Simulation summary

r²SCAN predicts that Li2BrCl [P4/mmm, #123] has a bulk modulus of 32 GPa.

GGA-PBEsol gives PdTeSe [P2_13, #198] a volume of 21.4 Å³/atom.

r²SCAN predicts that a neutral O interstitial in TaNbCN [P3m1] (36-atom cell) has a density of states within about 0.4 eV of the Fermi level of 0.443 states/eV per atom.

WC gives silver indium telluride [I-42d, #122] an elastic constant C44 of 19.34 GPa, a Poisson's ratio (Hill average) of 0.363, a longitudinal speed of sound in a polycrystal of 3.235 km/s, a transverse speed of sound in a polycrystal of 1.499 km/s and an elastic Debye temperature of 155.6 K. Experimentally, it has a longitudinal speed of sound of 3.125 km/s (polycrystal, 295 K, ultrasonic pulse-echo), a transverse speed of sound of 1.5 km/s (at room temperature, by ultrasonic pulse-echo, on a polycrystal) and a Debye temperature of 155.9 K (extrapolated to 0 K).

GGA-PBE gives YLa (11-20) [R3m, #160] (thickness t = 5.5 Å) a density of states within about 0.2 eV of the Fermi level of 2.121 states/eV per atom.

PBE+D3(BJ) predicts that In_Ta in WTaS4 [P-6m2, #187] (substitution level 1/4) has a substitution energy of 4.21 eV.

HSE06@PBE predicts that Cd2ZnMg3Te6 (010) [Cm, #8] (thickness t = 6.8 Å) has a theoretical smallest direct gap of 2.612 eV.

GGA-PBEsol predicts that CuAlSnO4 [Imma] (remark: doubtful) has a density of states within about 0.4 eV of the Fermi level of 0.258 states/eV per atom and a spin polarisation near the Fermi level of -28.36 %.

PBE+D3(BJ) gives t-barium tetrafluorostannate a volume of 17.5 Å³/atom.

PET-OMat-S+D3(BJ) (machine-learned potential) predicts that V_Bi[0] in BiSbTe3 [R3m, #160] (35-atom supercell, referenced to the pure elements) has a formation energy of 1.72 eV.

GGA-PBEsol predicts that In_Zn[0] in IGZO [R3m, #160] (cell size N_atoms = 28) has a mean outward shift of the defect site's first shell of neighbours of 0.085 Å and a largest shift of a host atom of 0.113 Å.

GGA-PBEsol gives a (10-10) film of Ta2NbP3 (about 10 Å thick ({11-20} on the underlying hexagonal axes), with Mo for the outermost Ta) a work function of 4.54 eV.